DFT results

formula & symmetry & case & functional & remark & result & experimental value \\
\hline
AcLi₃Sb₂ & P3̄m1 & - & SevenNet-l3i5 (machine-learned potential) & - & formation enthalpy -0.82 eV per atom & - \\
VZr₂HfN₄ & C2 & spin-restricted & r2SCAN+rVV10 & - & N(E) within ~0.4 eV of EF 0.450 states/eV per atom & - \\
Cs2AlGaC4O12 & P-1 & -2% uniaxial strain along [100] & RS-DDH & - & calculated smallest direct gap 7.986 eV; median ħω of optical transitions 16.94 eV & - \\
PbIrFeMo & R3m & - & PET-OMat-S (machine-learned potential) & - & GH 52.12 GPa; polycrystalline Young's modulus (Hill) 142.0 GPa; elastic stiffness c11 256.3 GPa; elastic stiffness c12 136.2 GPa; elastic stiffness c13 121.0 GPa; elastic stiffness c33 273.5 GPa & - \\
Ni₅Al₄Ru & P3m1 & - & PBEsol & - & atomic volume 12.6 Å³ per atom & - \\
NdNaO₂ & R3̄m & pressurized to 3 GPa & PBEsol & - & atomic volume 14.1 Å³ per atom & - \\
CuPt₂Co & P4/mmm & - & EAM (force field) & - & elastic stiffness c44 89.61 GPa; ν (Hill average) 0.372; vL (polycrystal) 4.210 km/s; transverse sound velocity vt of the polycrystalline aggregate 1.898 km/s; θD^el 272.1 K & - \\
TlPd₂Pt & P4/mmm & - & PET-OMat-S (machine-learned potential) & - & elastic stiffness c44 56.27 GPa; ν (Hill average) 0.384; vL (polycrystal) 3.607 km/s; transverse sound velocity vt of the polycrystalline aggregate 1.566 km/s; θD^el 204.5 K & - \\
BiSr₂SbO₆ & R3̄ & - & PBEsol & - & conduction-band effective mass 0.48 m_e & - \\
SrI2 & P63/mmc & - & vdW-DF3-opt2 & - & atomic volume 36.7 Å³ per atom & SrI2 (Pbca): volume = 41.45 Å³/atom (diffraction) \\
TlMgBiI6 & P312 & - & HSE06 & - & calculated band gap 3.25 eV & - \\
Pt₅Yb & P6/mmm & uniaxial [0001] strain of +2.4% & TPSS & doubtful: the average over energy may be far from the value at the Fermi level itself, and can even change the other way & N(E) within ~0.2 eV of EF 0.635 states/eV per atom & - \\
Au₄W & I4/m & - & PBEsol & - & lowest zone-center optical phonon frequency (negative if imaginary) 78.50 cm^-1 & - \\
Al₃Bi₂P₃S₃ & Pmm2 & at the lattice parameters of In₂Al₃P₃S₃ & r²SCAN & - & average distance from each atom to its closest neighbor 2.367 Å; average distance from the Bi site to its 4 nearest neighbors 2.692 Å & - \\
Mn₃Pd₃PtFe & Pmm2 & - & PBEsol+DMFT & not the ground state & highest long-lived on-site d-electron moment in the paramagnetic (PM) phase 3.990 Bohr magnetons; highest instantaneous on-site magnetic moment of the d electrons 4.081 Bohr magnetons & - \\
Sc2IrAgAl4 & Amm2 & -0.5% biaxial strain in the (010) plane & r²SCAN & - & longest Sc–X distance (X = first-shell neighbor) 3.276 Å; εzz (z normal to the (010) plane) 0.407 % & - \\
AuTi₅ & P4/mmm & - & PET-OMat-S (machine-learned potential) & - & atomic volume 17.2 Å³ per atom & - \\
ordered NbMo₀.₅W₀.₅S₃Se & P1 & under biaxial strain of -1% in the (001) plane & r2SCAN+D3(BJ) & - & N(E) within ~0.4 eV of EF 0.419 states/eV per atom; strain energy per atom 1.824 meV/atom; average in-plane stress (tensile positive) -1.415 GPa & - \\
ordered Al₀.₅Ga₀.₅N & P3m1 & - & r²SCAN & - & density ρ 4.743 g cm⁻³; average distance from each atom to its closest neighbor 1.906 Å; a-axis lattice constant 3.145 Å; lattice constant c 5.097 Å; mean first-shell distance at the Ga site 1.934 Å & - \\
Ni₆Pt₂Co & C2/m & - & PBEsol+DMFT & - & highest long-lived on-site d-electron moment in the paramagnetic (PM) phase 1.252 Bohr magnetons; highest instantaneous on-site magnetic moment of the d electrons 1.761 Bohr magnetons; QP mass enhancement 2.276 & - \\
SrKP & P4/nmm & - & AM05 & - & harmonic average of the effective mass of holes over crystal directions 0.935 m_e & - \\
Be₃Hg₂Se₃Te₂ & Cm & - & r²SCAN & - & formation enthalpy -0.45 eV per atom & - \\
TlOsBr₆ & R3̄m & uniaxial [112̄0] strain of +0.75% & PBEsol & - & atomic volume 29.8 Å³ per atom & - \\
PtRhMo₂ & Cmmm & - & PBEsol & - & transverse sound velocity vt of the polycrystalline aggregate 3.473 km/s; θD^el 470.4 K & - \\